Ba2CoO4 (P21/c): calculated and measured properties

Volume: calculated: r2SCAN+U 16.97 Å³/atom; PBE0 17.03 Å³/atom; DFT (r2SCAN) 16.95 Å³/atom | expt.: 16.64 Å³/atom (293 K, diffraction)